First-principles data

1. Mn3O4 (I41/amd): optB88-vdW formation energy -1.86 eV/atom; vs measured: formation enthalpy = -1386.6 kJ/mol (298 K)
2. full-Heusler Rh2MnSn: PET-OMATPES (a learned potential that was trained on r2SCAN), at its own relaxed structure and not DFT's formation energy -0.63 eV/atom
3. pyrite-type nickel diselenide (Pa-3, #205): revPBE formation energy -0.14 eV/atom; vs measured: formation enthalpy = -115.5 kJ/mol (298.15 K, direct reaction calorimetry)
4. half-Heusler MnPtSn (F-43m, #216): HSE06, corrected for spin-orbit coupling formation energy -0.62 eV/atom
5. PbCl2-type thorium disulfide (Pnma, #62): MACE-MPA-0 (a learned potential that was trained on PBE), at its own relaxed structure and not DFT's formation energy -2.00 eV/atom; vs measured: formation enthalpy = -2.164 eV/atom (298 K)
6. C15 TaCo2 (Fd-3m): r2SCAN+D4 formation energy -0.10 eV/atom
7. orthorhombic antimony selenide (Pnma, #62): r2SCAN+D3 formation energy -0.29 eV/atom; vs measured: formation enthalpy = -127.7 kJ/mol (298 K)
8. orthorhombic Ga2Sn2S5 (Pna21, #33): r2SCAN+D4 formation energy -0.70 eV/atom
9. CoSb3 (Im-3): revPBE+D3 formation energy -0.21 eV/atom; vs measured: formation enthalpy = -67 kJ/mol (skutterudite)
10. o-silicon phosphide: BEEF-vdW formation energy -0.17 eV/atom; vs measured: formation enthalpy = -61.9 kJ/mol, or -0.321 eV/atom (298 K)
11. tetragonal copper iron selenide (P-42m, #111): revTPSS formation energy -0.20 eV/atom
12. monoclinic cadmium metasilicate (P21/c, #14): r2SCAN meta-GGA formation energy -2.37 eV/atom; vs measured: formation enthalpy = -1189 kJ/mol (monoclinic, 298 K)
13. D024 TiPd3 (P63/mmc, #194): DFT-LDA formation energy -0.70 eV/atom; vs measured: formation enthalpy = -260 kJ/mol
14. spinel zinc gallate (Fd-3m, #227): BEEF-vdW formation energy -1.75 eV/atom
15. A15 Cr3Ga: PET-OMATPES (a learned potential that was trained on r2SCAN), at its own relaxed structure and not DFT's formation energy -0.05 eV/atom; vs measured: formation enthalpy = -47.1 kJ/mol (give or take 0.019, by high-temperature direct synthesis calorimetry)
16. Tl2Hg3Te4 (C2/c): RPBE (remark: it relaxed far from the starting structure) formation energy -0.17 eV/atom